First-principles data

PBEsol gives SrLiTeF (P4/nmm, tetragonal) an elastic modulus C33 of 56.49 GPa, an elastic modulus C44 of 30.58 GPa, a Poisson's ratio νH in the Hill approximation of 0.248, an isotropic aggregate VP of 4.057 km/s, a transverse elastic wave velocity in the polycrystal of 2.348 km/s and a Debye temperature from elastic constants of 279.4 K.
HSE06 predicts that Ga5AgSeS7 (R3m) has a V/N of 19.7 Å3/atom.
PBEsol gives Ca5MgTe5S (Cm, monoclinic) a hole effective mass (harmonic mean over directions) of 0.367 m_0.
HSE06 gives CdSnSb2 (Amm2) a calculated VBM–CBM gap of 0.00 eV.
PBEsol predicts that Pt7Cu (Fm-3m, cubic) (uniaxial strain ε = +2% along [111]) has a near-Fermi-level density of states (DOS, window half-width ≈ 0.2 eV) of 1.233 states/eV per atom, an energy difference ΔE with respect to the unstrained lattice of 4.952 meV per atom and a longitudinal stress in uniaxial tension (+) or compression (−) of 5.427 GPa.
mTASK predicts that FeNi2Ga (P4/mmm, tetragonal) (at 7.5 GPa) has a near-Fermi-level density of states (DOS, window half-width ≈ 0.2 eV) of 0.356 states/eV per atom, a mean Fermi speed of 4.948 10⁵ m/s, a spin polarisation in the vicinity of the Fermi level of -5.61 % and a maximum local spin moment of 3.001 μB.
MACE-MPA-0 (machine-learned potential) predicts that Ag4Ni5 (I4/mmm) (remark: without LO-TO splitting) has a highest Γ-point phonon frequency of 242 cm⁻¹.
N12-SX gives Pb3SnMgTe5 (R3m) (-3% uniaxial strain along [11-20], other dimensions held) a calculated VBM–CBM gap of 0.65 eV.
HSE06+D3 predicts that tellurium trioxide (TeO3) (Ama2, orthorhombic) has a crystal density of 4.495 g cm⁻³, a ⟨dNN⟩ of 1.796 Å, an a of 5.628 Å, a lattice constant b of 8.695 Å, a c-axis lattice parameter of 5.303 Å and a mean distance d_avg of the 2 nearest atoms from the Te site of 1.760 Å. In the lab, TeO3 (α) shows a density of 5.07 g/cm³.
r2SCAN+rVV10 predicts that Sn5S7 (P-3m1, trigonal) (+1.6% biaxial strain parallel to (0001)) (remark: doubtful) has an energy difference ΔE with respect to the unstrained lattice of 3.521 meV per atom.
r2SCAN50 gives CaCdMo2O8 (I-4) a calculated VBM–CBM gap of 7.42 eV.
MACE-MPA-0+D3(BJ) (machine-learned potential) gives Sr2TeSeV4O16 (C2/m) a V/N of 15.4 Å3/atom.
PBEsol gives Ba2AlO3Br (P4/nmm) (remark: without LO-TO splitting) a highest Γ-point phonon frequency of 688 cm⁻¹.
r2SCAN predicts that MoCoGe (Pnma, orthorhombic) (remark: doubtful) has a lattice constant b of 3.688 Å.
PBEsol+D3(BJ) gives AgCu2AsSe4 (I-42m, tetragonal) (fixed AgCu2SbSe4 cell) a calculated VBM–CBM gap of 0.00 eV.
PBEsol predicts that tin(II) sulfide (SnS) (P21/m, monoclinic) (-1.5% biaxial strain parallel to (010)) has an energy difference ΔE with respect to the unstrained lattice of 2.835 meV per atom and a mean in-plane stress σ∥ (positive = tensile) of -1.183 GPa.
DD-r2SCANH gives C24H12B2N4S4 (P-1, triclinic) (at 1.5 GPa) (remark: doubtful: the k-mesh, or the interpolation on it, may be too coarse) a calculated VBM–CBM gap of 1.32 eV.
PBEsol gives Zr2IrNiGe4 (Pm, monoclinic) (uniaxial strain ε = -1.5% along [001]) a V/N of 16.8 Å3/atom.
r2SCAN gives NiPtBi3 (P21/m, monoclinic) (uniaxial strain ε = -1.5% along [001]) a maximum distance from Ni to its first-shell neighbors of 2.910 Å.
vdW-DF-C09 gives Hf8Mo (I4/mmm, tetragonal) (fixed Ta8Mo cell) a near-Fermi-level density of states (DOS, window half-width ≈ 0.2 eV) of 1.206 states/eV per atom.
HSE06 gives Cd5HgO6 (C2/m, monoclinic) (remark: doubtful) a calculated lowest direct band-gap energy E_dir of 0.307 eV.
r2SCAN predicts that Ge2Sn4Se5Te (P3m1) (remark: doubtful) has a hole effective mass (harmonic mean over directions) of 0.186 m_0.
HSE12s gives an isolated sheet of Ge2Bi2S5 (fixed Ge2Bi2Se5 cell) a calculated VBM–CBM gap of 0.76 eV.
AM05 predicts that indium(III) arsenide (InAs) (P-6m2, hexagonal) has a V/N of 21.7 Å3/atom. Experimentally, InAs (F-43m) has a volume of 27.79 Å³/atom (diffraction).